Simulation summary

| formula | space group | system | functional | result | lab value |
|---|---|---|---|---|---|
| calcite-type GaBO3 | R-3c | - | PBEsol | lattice constant a 4.590 Å; lattice constant c 14.17 Å; density 4.952 g/cm³; mean distance to the nearest neighbour 1.505 Å; shortest distance from O to its first shell of neighbours 1.382 Å; longest distance from O to its first shell of neighbours 1.382 Å | a = 4.571, c = 14.192 Å (single crystal, 293 K, single-crystal X-ray diffraction) |
| BaSr4Mg | P4/mmm | - | r2SCAN | lattice constant a 4.352 Å; lattice constant c 16.41 Å; density 2.735 g/cm³; mean distance to the nearest neighbour 3.983 Å; mean distance from Sr to its 13 nearest neighbours 4.252 Å | - |
| RhPt5 intermetallic | Cmmm | - | r2SCAN | lattice constant a 3.914 Å; lattice constant b 11.76 Å; lattice constant c 3.919 Å; density 19.85 g/cm³; mean distance to the nearest neighbour 2.756 Å; shortest distance from Pt to its first shell of neighbours 2.755 Å | - |
| Mg2SeTe | P3m1 | - | r2SCAN | lattice constant a 4.391 Å; lattice constant c 7.136 Å; density 3.556 g/cm³; mean distance to the nearest neighbour 2.631 Å; shortest distance from Se to its first shell of neighbours 2.573 Å; longest distance from Se to its first shell of neighbours 2.633 Å | - |
| Mg2SSe | I-42d | - | r2SCAN | lattice constant a 5.798 Å; lattice constant c 11.57 Å; density 2.726 g/cm³; mean distance to the nearest neighbour 2.483 Å; shortest distance from Mg to its first shell of neighbours 2.456 Å; longest distance from Mg to its first shell of neighbours 2.563 Å | - |
| barium strontium fluoride (BaSrF2) | R-3m | ε_biax = +1.5% in the (0001) plane | r2SCAN | lattice constant a 4.516 Å; lattice constant c 19.67 Å; density 3.771 g/cm³; mean distance to the nearest neighbour 2.505 Å; shortest distance from Ba to its first shell of neighbours 2.743 Å; longest distance from Ba to its first shell of neighbours 2.743 Å | - |
| GaAl3PAs3 | P3m1 | - | r2SCAN | lattice constant a 3.968 Å; lattice constant c 13.05 Å; density 3.792 g/cm³; mean distance to the nearest neighbour 2.423 Å | - |
| cadmium zirconium oxide (Cd2Zr3O8) | C2/m | -1.6% [001] uniaxial strain | r2SCAN | lattice constant a 10.74 Å; lattice constant b 6.476 Å; lattice constant c 5.447 Å; density 5.678 g/cm³; mean distance to the nearest neighbour 2.097 Å; shortest distance from O to its first shell of neighbours 2.052 Å | - |
| magnesium zinc oxide (Mg3ZnO4) | Pmm2 | at 8 GPa | r2SCAN | lattice constant a 3.427 Å; lattice constant b 4.153 Å; lattice constant c 5.910 Å; density 3.994 g/cm³; mean distance to the nearest neighbour 1.969 Å; shortest distance from Mg to its first shell of neighbours 1.959 Å | - |
| InGa4PAs4 | R3m | ε_biax = +1.5% in the (0001) plane | HSE06 | lattice constant a 4.105 Å; lattice constant c 49.41 Å; density 5.005 g/cm³; mean distance to the nearest neighbour 2.457 Å; shortest distance from P to its first shell of neighbours 2.373 Å; longest distance from P to its first shell of neighbours 2.474 Å | - |
| monoclinic Ga2O3 | - | - | r2SCAN | lattice constant a 12.28 Å; lattice constant b 3.048 Å; lattice constant c 5.827 Å; density 5.877 g/cm³; mean distance to the nearest neighbour 1.868 Å; β of the conventional cell 103.8 ° | a = 12.226, b = 3.039, c = 5.808 Å (295 K, powder X-ray diffraction, on the paper's own axes), density = 5.95 g/cm³ (β) |
| titanium tin hydride (Ti3SnH) | Pm-3m | - | r2SCAN | lattice constant a 4.162 Å; density 6.067 g/cm³; mean distance to the nearest neighbour 2.253 Å | - |
| wurtzite GaN | P63mc | +2.4% [1-100] uniaxial strain | r2SCAN | lattice constant a 3.241 Å; lattice constant c 5.172 Å; density 6.006 g/cm³; mean distance to the nearest neighbour 1.957 Å; shortest distance from N to its first shell of neighbours 1.957 Å; longest distance from N to its first shell of neighbours 1.967 Å | unstrained GaN (P63mc): density = 6.095 g/cm³; unstrained GaN (wurtzite, P63mc): a = 3.19, c = 5.19 Å (300 K) |
| Be4S3O | P-43m | - | r2SCAN | lattice constant a 4.609 Å; density 2.513 g/cm³; mean distance to the nearest neighbour 1.883 Å | - |
| hafnium copper silicide (HfCuSi2) | P4/nmm | ε_biax = -2.4% in the (001) plane | r2SCAN | lattice constant a 3.575 Å; lattice constant c 9.201 Å; density 8.422 g/cm³; mean distance to the nearest neighbour 2.492 Å; shortest distance from Hf to its first shell of neighbours 2.685 Å; longest distance from Hf to its first shell of neighbours 3.049 Å | unstrained HfCuSi2 (AsCuSiZr type, P4/nmm): a = 3.732, c = 8.99 Å (X-ray diffraction) |
| B2NP | P-4m2 | +1% [001] uniaxial strain | r2SCAN | lattice constant a 2.896 Å; lattice constant c 4.177 Å; density 3.156 g/cm³; mean distance to the nearest neighbour 1.741 Å; shortest distance from B to its first shell of neighbours 1.690 Å; longest distance from B to its first shell of neighbours 1.892 Å | - |